Calculated properties

r²SCAN gives Ta2O5 [Pmmn] (-1.5% uniaxial strain along [010]) a lowest optical phonon at the zone centre (negative if imaginary) of 26.24 cm⁻¹, a mean lattice thermal conductivity at 300 K of 11.55 W/(m K) and a mean lattice thermal conductivity at 300 K with a single isotope of each element of 11.55 W/(m K). In the lab, Ta2O5 (phase not stated) shows a thermal conductivity of 0.2 W/(m K) (thin film coating, photothermal displacement).
PBEsol predicts that ordered Ga0.5Al0.5N [P3m1] (at 3 GPa) (remark: without LO-TO splitting) has a highest zone-center phonon frequency of 713 cm-1.
PBEsol predicts that Sr2MnO4 [I4/mmm] (+2.4% biaxial strain in the (100) plane, other dimensions held) (remark: not the ground state) has a density of states within about 0.2 eV of the Fermi level of 0.186 states/eV per atom, a spin polarisation near the Fermi level of 99.97 %, a largest spin moment on one atom of 2.458 μB, an energy relative to the unstrained cell of 13.69 meV/atom and a mean in-plane stress, positive in tension of 6.751 GPa. Experiment gives unstrained Sr2MnO4 (K2NiF4 type, I4/mmm) an ordered moment of 2.42 μB (for Mn, along c, neutron diffraction).
r²SCAN predicts that the indium bismuth sulfide InBiS4 [P2/c] (remark: doubtful: the gap is so narrow that the bands may be inverted) has a hole mass (harmonic mean over directions) of 0.205 m_e.
HSE06 gives intermetallic Ni3CuAl2 [P4/mmm] a lowest optical phonon at the zone centre (negative if imaginary) of 145.4 cm⁻¹.
PET-OMAD-S (machine-learned potential) predicts that Hf3Al2B4 [R32] (+1.6% uniaxial strain along [1-100]) has an energy relative to the unstrained cell of 2.688 meV/atom and a uniaxial stress, positive in tension of 4.376 GPa.
PET-MAD-S 1.6 (machine-learned potential) predicts that MgZn2SSe2 [Immm] (remark: without LO-TO splitting) has a highest zone-center phonon frequency of 260 cm-1.
HSE06+D3 predicts that GaSF [R3m] has a calculated band gap of 4.60 eV.
PBEsol+DMFT predicts that the scandium titanium indium nitride Sc2TiInN [P4/mmm] has a largest lasting moment of a d shell in the paramagnet of 0.422 μB, a largest instantaneous moment of a d shell of 1.633 μB and a mass enhancement of the quasiparticles of 1.310.
r²SCAN gives AgAlSiSe4 [I-4] a density of 4.588 g/cm³, a mean distance to the nearest neighbour of 2.361 Å, a lattice constant a of 5.822 Å, a lattice constant c of 10.23 Å and a mean distance from the Se site to its 3 nearest neighbours of 2.455 Å.
PBEsol gives Ir (-2.25% uniaxial strain along [111], other dimensions held) a density of states within about 0.2 eV of the Fermi level of 0.880 states/eV per atom, a mean Fermi velocity of 8.105 10⁵ m/s, a Drude plasma energy (mean over directions) of 10.92 eV, a Drude plasma energy (in the basal plane) of 10.94 eV, a Drude plasma energy (along c) of 10.88 eV and a resistivity times mean free path, ρλ (mean over directions) of 3.657 10⁻¹⁶ Ω m². When Ir (Fm-3m) is measured, the product of resistivity and mean free path is 3.8 10⁻¹⁶ Ω m² (film, 295 K, by Fuchs' model, Fuchs-Sondheimer fit of resistivity against thickness).
GFN1-xTB (tight binding) predicts that In4NPAs2 [R3m] (+2% uniaxial strain along [1-100], other dimensions held) has an energy relative to the unstrained cell of 2.425 meV/atom and a uniaxial stress, positive in tension of 1.588 GPa.
rVV10 gives HfZrNbTe6 [P3m1] (+1.6% biaxial strain in the (0001) plane, other dimensions held) a calculated band gap of 0.00 eV.
HSE06+D3(BJ) gives Lu2BrClI4 [Pm] (remark: doubtful) a hole mass (harmonic mean over directions) of 0.697 m_e.
HSE06 gives intermetallic Hf3Sn [Pm-3m] (remark: doubtful) a density of states within about 0.2 eV of the Fermi level of 0.526 states/eV per atom.
HSE06 gives the potassium platinum sulfide K2PtS2 [Cmc21] (at 4 GPa) a calculated band gap of 2.52 eV.
rev-vdW-DF2 predicts that intermetallic BaAgSn [C2] has a calculated band gap of 0.00 eV.
PBEsol predicts that the potassium phosphide KP3 [I4/mcm] has a volume of 29.1 Å³/atom.
r²SCAN predicts that MnCo2Sn3 [Cmmm] (+1% biaxial strain in the (100) plane) has a density of states within about 0.2 eV of the Fermi level of 0.618 states/eV per atom, a spin polarisation near the Fermi level of -16.35 % and a largest spin moment on one atom of 3.578 μB.
AK13 gives Hf3Si5C8 [P3m1] a hole mass (harmonic mean over directions) of 0.552 m_e.
PBEsol+SOC predicts that the barium vanadium oxide Ba2VO4 [I4/mmm] (+3% biaxial strain in the (100) plane, other dimensions held) has a net magnetic moment of 0.12 μB/atom.
PET-OMat-S+D3(BJ) (machine-learned potential) gives cubic antiperovskite Ca3SnO (+1.5% biaxial strain in the (110) plane) an energy relative to the unstrained cell of 4.266 meV/atom and a mean in-plane stress, positive in tension of 2.033 GPa.
r²SCAN gives intermetallic LaLu2Zn [P4mm] a density of states within about 0.2 eV of the Fermi level of 1.043 states/eV per atom, a mean Fermi velocity of 2.716 10⁵ m/s, a Drude plasma energy (mean over directions) of 3.050 eV, a Drude plasma energy (in the basal plane) of 3.348 eV, a Drude plasma energy (along c) of 2.343 eV and a resistivity times mean free path, ρλ (mean over directions) of 20.08 10⁻¹⁶ Ω m².
r²SCAN predicts that the barium platinum phosphide BaPt3P [P4mm] has a formation energy of -0.85 eV/atom.